Q: What does r²SCAN give for the (110) facet of tetragonal CuCdAlTe$_3$ (I$\bar{4}$2d)?
A: The IP is 5.13 eV.

Task: estimate the r²SCAN+U result for double perovskite Ba$_2$NiMoO$_6$.
Answer: α$_V$/3 (r2SCAN+U, full QHA, 300 K) 11.4 ppm/K and proportion of the positive part of the thermal expansion coefficient α at 300 K cancelled by phonons with Grüneisen parameter γ < 0, from r2SCAN with a Hubbard U correction 0.00 %

Task: estimate the r²SCAN0 result for cubic Ba$_8$LaZr$_6$TaO$_{24}$ (Pm$\bar{3}$m).
Answer: mean atomic volume 15.1 Å³/atom

Task: estimate the r²SCAN result for the (112) facet of tetragonal ScCo$_2$Ni$_2$InSn$_2$ (P$\bar{4}$m2) (slab: large).
Answer: r²SCAN ΔE$_{ads}$(H) -0.64 eV, r²SCAN ΔE$_{ads}$(S) -2.17 eV and E$_{ads}$(H) − E$_{ads}$(S) (r2SCAN) 1.52 eV

Q: What does derived from HSE06, and from the study of self-trapping (r²SCAN, with the carrier's self-interaction removed), with any spin-orbit correction give for monoclinic K$_2$SiS$_3$ (C2/m)?
A: The theoretical bandgap with any SOC correction, minus the depth of the hole polaron level is 2.59 eV.

Task: estimate the r²SCAN result for NiAs-type PtSn (P6$_3$/mmc).
Answer: formation energy -0.61 eV per atom
As measured, PtSn (P63/mmc) has a formation enthalpy of -117 kJ/mol, or -0.607 eV per atom (give or take 0.022, at 298 K, by direct calorimetry).

Task: estimate the RPA, on RPBE's structures result for the (10$\bar{1}$1) facet of hexagonal SrRh$_6$Si$_3$As (P$\bar{6}$m2).
Answer: RPA adsorption energy of CO -1.88 eV

Q: What does r²SCAN+DMFT at 600 K with a fixed double counting, paramagnetic give for rhombohedral Hf$_3$MnCo$_8$ (R3m) (double counting: fixed, kelvin: 600)?
A: The gap in the paramagnetic DMFT spectral function is 0.0 eV, the max. long-lived local moment m$_z$ (DMFT, PM phase) is 3.53 Bohr magnetons and the largest equal-time local moment along one axis in DMFT is 3.69 Bohr magnetons.

Task: estimate the r²SCAN+rVV10 result for hexagonal Tb$_6$FeBi$_2$ (P$\bar{6}$2m) (remark: 4f moments left out; the magnetic order is undecided).
Answer: maximum local magnetic moment 2.68 Bohr magnetons, J$_s$ 0.00 T, abs((N_↑ − N_↓)/(N_↑ + N_↓)) at E$_F$ 0.00 % and energy gain of the FM state over the most stable alternative spin configuration -2 meV per magnetic atom

Task: estimate the r²SCAN+rVV10 result for monoclinic Na$_6$Sn$_2$Se$_7$ (C2/c).
Answer: volumetric mass density 3.75 g cm⁻³, decomposition energy (negative if stable) 17 meV/atom and cohesive energy per atom 3.19 eV per atom
Experimentally, Na6Sn2Se7 (monoclinic) has a density of 3.71 g/cm³ (single crystal, experimental density).

Task: estimate the r²SCAN result for tetragonal AgZn$_2$InS$_4$ (I$\bar{4}$2m).
Answer: shallow-donor binding energy in the hydrogenic effective-mass approximation 30.2 meV, effective donor Bohr radius a$_D$ 26.0 Å and static permittivity ε$_s$ in the screened Coulomb potential of a point charge 9.1

Q: What does r²SCAN+U, scaled to measurement give for trigonal CaMg$_2$N$_2$ (P$\bar{3}$m1) (remark: relaxed in a mixed state, so perhaps too high)?
A: The r²SCAN+U emission energy E$_{em}$ of Mn²⁺ is 1.96 eV.

Task: estimate the DD-RSH-CAM with spin-orbit coupling result for orthorhombic LiZnCl$_3$ (Cmc2$_1$).
Answer: theoretical minimum direct energy gap less the fundamental gap with the dielectric-dependent range-separated hybrid DD-RSH-CAM 0.00 eV

Q: What does r²SCAN+rVV10 give for tetragonal BeIn$_2$Se$_4$ (I$\bar{4}$2m)?
A: The net magnetic moment μ is 0.00 μB/atom.

Task: estimate the r²SCAN result for monoclinic Ti$_5$MoN$_6$ (C2/m) (remark: 100% if the elements aren't told apart).
Answer: fraction of the Wulff shape covered by the predominant {hkl} family 66.5 %

Task: estimate the r²SCAN result for helium at an interstitial site (He$_\text{i}$) in weberite-type La$_3$TaO$_7$ (Cmcm).
Answer: binding energy of an extra helium atom to the host lattice -0.61 eV, partial atomic volume of a single added He atom 8.5 Å^3 and change in total magnetic moment of the cell on adding one He atom 0.00 Bohr magnetons